First-principles data

CsMnBi (space group P4/nmm) by LDA => largest spin moment on one atom 4.067 μB [experiment: ordered moment 4.33 μB (powder, for Mn, 8.5 K, neutron diffraction)]
Pt6AgZn (space group P4/mmm) by PBE => density of states within about 0.2 eV of the Fermi level 0.771 states/eV per atom
InNaS (space group Pma2) by rVV10 => formation energy -0.73 eV per atom
Cu2AuAg (space group Pmm2), +1% biaxial strain in the (001) plane, other dimensions held by PBEsol => computed band gap 0.00 eV